DFT results

r2SCAN predicts that hexagonal Mg3AgAl3Si2 (magnesium silver aluminum silicide) (P-62m, hexagonal) has a cell volume per atom of 17.7 Å^3/atom. r2SCAN+rVV10 predicts that cubic SrH2 (strontium dihydride) (Fm-3m, cubic) has a magnetic moment per atom of 0.00 Bohr magnetons per atom. r2SCAN gives orthorhombic Rb2TiO3 (rubidium metatitanate) (Cmcm, orthorhombic) a mass density of 3.53 g/cm³, an E_hull (compound itself excluded from the hull) of 25 meV/atom and an atomisation energy per atom of 5.05 eV atom⁻¹. isotropic Eliashberg theory in PBEsol gives C14 Laves phase ScTc2 (P63/mmc) a superconducting critical temperature Tc from the isotropic Eliashberg equations of 18.9 K. In experiments on it, the superconducting temperature is 10.9 K.